Compound & Symmetry & System & Theory & Remark & Net moment [μB per atom] & experimental value \\
\hline
HfFeAs & No. 189 & - & HSE06 & not the ground state & 0.9 & - \\
Fe$_{6}$CoNi & No. 187 & - & LDA (VWN) & - & 2.1 & - \\
Sc$_{2}$FeZn$_{4}$Ge$_{2}$ & No. 139 & at the lattice parameters of Sc$_{2}$FeAl$_{4}$Ge$_{2}$ & HSE06 & - & 0.3 & - \\
CaV$_{7}$O$_{12}$ & No. 204 & - & GGA-PBEsol & - & 0.7 & - \\
SrMoFeP2 & I-4m2 & - & GGA-PBEsol & - & 0.4 & - \\
UAuAs$_{2}$ & No. 129 & - & HSE12s & - & 0.5 & - \\
Zr$_{2}$FeAl$_{3}$ & No. 194 & - & HSE06 & not the ground state; doubtful & 0.6 & - \\
TaCo2Al & Fm-3m & - & LDA & - & 0.3 & saturation moment per atom 0.375 μB (L2_1) \\
RuCoSi & P4/nmm & +3% biaxial strain in the (001) plane & PBEsol+SOC & - & 0.3 & - \\
Fe$_{3}$Sn & No. 194 & - & HISS & - & 2.1 & net moment 1.7 μB/atom (at 2 K, by SQUID magnetometry, on a single crystal) \\
MnFe$_{3}$Co$_{2}$Pd$_{4}$ & No. 25 & - & GGA-PBEsol & doubtful: a reported test of magnetic order or of stability may not show what is said of it & 1.0 & - \\
Bi$_{2}$RuAlO$_{6}$ & No. 148 & (0001)-plane biaxial strain: +0.5% & revTPSS & - & 0.1 & - \\